Computed values

| Crystal | Symmetry | System | Theory | Remark | Result | measured |
|---|---|---|---|---|---|---|
| TiNb₃O₈ | Immm | - | DFT (PBEsol) | - | E_form -2.8 eV/atom | - |
| cubic Na₂MoO₄ | - | +1% uniaxial strain along [001], other dimensions held | DFT (r2SCAN) | without LO-TO splitting | ω_max(Γ) 907 cm-1 | unstrained Na2MoO4 (cubic spinel, Fd-3m): highest zone-centre phonon 888 cm⁻¹ (powder, 300 K, Raman spectroscopy) |
| PdAg | Pm | - | MACE-MPA-0 (machine-learned potential) | - | average volume per atom 17 Å³ per atom | - |
| L10 FeNi | P4/mmm | -1% biaxial strain in the (001) plane | DFT (PBEsol) | - | relative change in the (001) interplanar spacing 0.993 % | - |
| Si₇C | C2/m | +2.25% biaxial strain in the (001) plane | Tersoff (force field) | - | average volume per atom 18 Å³ per atom | - |
| Ba₂TiSnO₆ | P4/mmm | - | MACE-MPA-0 (machine-learned potential) | - | GH 89.69 GPa; aggregate Young's modulus Y (VRH) 223.1 GPa; single-crystal elastic constant C11 254.5 GPa; single-crystal elastic constant C12 87.32 GPa; single-crystal elastic constant C13 89.51 GPa; single-crystal elastic constant C33 264.4 GPa | - |
| FePt₂Ni | Cmmm | - | DFT (PBEsol) | - | cell length a 5.401 angstrom; b-axis lattice constant 7.176 angstrom; cell length c 2.697 angstrom; crystallographic density Dx 16.04 g/cm^3; average nearest-neighbour interatomic distance 2.619 angstrom; shortest Fe–neighbor distance in the first coordination shell 2.619 angstrom | FePt2Ni (ferronickelplatinum, P4/mmm): density 15.39 g/cm³ (calculated from X-ray cell) |
| Ge₈S₃Se₃Te₂ | Pm | - | DFT (PBEsol) | - | calculated lowest direct band-gap energy E_dir 0.343 eV | - |
| PbGa₂O₄ | Cc | - | DFT (PBEsol) | - | E_form -1.7 eV/atom | - |
| Al₂B₄N₃P₃ | P3m1 | - | rev-vdW-DF2 | doubtful: the average over energy may be far from the value at the Fermi level itself, and can even change the other way | density of states N(E) averaged over approximately EF ± 0.4 eV 0.285 states/eV per atom | - |
| NaAlNBr | R3m | at 2 GPa | DFT (PBEsol) | - | average volume per atom 21 Å³ per atom | - |
| Fe₃Co₂Ni | Cmmm | - | DFT-LDA | - | density of states N(E) averaged over approximately EF ± 0.2 eV 0.902 states/eV per atom; spin polarization near the Fermi level -71.99 %; largest local spin magnetic moment μ_spin 2.796 μ_B | - |
| KCuH2O2 | C2 | - | PBE+D3(BJ) | - | me* 0.87 m0 | - |
| W3MoSi8 | C2/m | - | DFT (PBEsol) | - | cell length a 12.39 angstrom; b-axis lattice constant 3.201 angstrom; cell length c 8.450 angstrom; crystallographic density Dx 9.035 g/cm^3; average nearest-neighbour interatomic distance 2.593 angstrom; cell angle beta (conventional cell) 106.9 degrees | - |
| CdCl2-type NiCl₂ | - | +1% biaxial strain in the (0001) plane | r2SCAN+rVV10 | without LO-TO splitting | ω_max(Γ) 271 cm-1 | - |
| Ta₃TiC₄ | Pmmm | +1.5% uniaxial strain along [010] | PET-MAD-S 1.6 (machine-learned potential) | - | strain energy Es 4.004 meV atom⁻¹; uniaxial normal stress (compression negative) 7.912 GPa | - |